{"formula": "U3Si", "sg": "P42/mmc", "xc": "r2SCAN", "volume [Å³ per atom]": 20.5, "measured": "U3Si (Pm-3m): volume = 20.52 Å³/atom (diffraction)"}
{"formula": "Ga2C", "sg": "C2", "xc": "r2SCAN", "volume [Å³ per atom]": 16.4}
{"formula": "La2PtO5", "sg": "C2/m", "xc": "r2SCAN", "volume [Å³ per atom]": 14.3}
{"formula": "Sc4Pt7Ge6", "sg": "Im-3m", "xc": "r2SCAN", "volume [Å³ per atom]": 16.7}
{"formula": "Ni6CoMn8O23F", "sg": "P1", "xc": "HSE06", "volume [Å³ per atom]": 9.4}
{"formula": "CuHfF2", "sg": "P2/c", "xc": "r2SCAN", "volume [Å³ per atom]": 13.0}
{"formula": "La7B", "sg": "R-3m", "xc": "r2SCAN", "volume [Å³ per atom]": 36.0}
{"formula": "ZnRh2O5", "sg": "P63/mmc", "xc": "r2SCAN", "volume [Å³ per atom]": 11.9}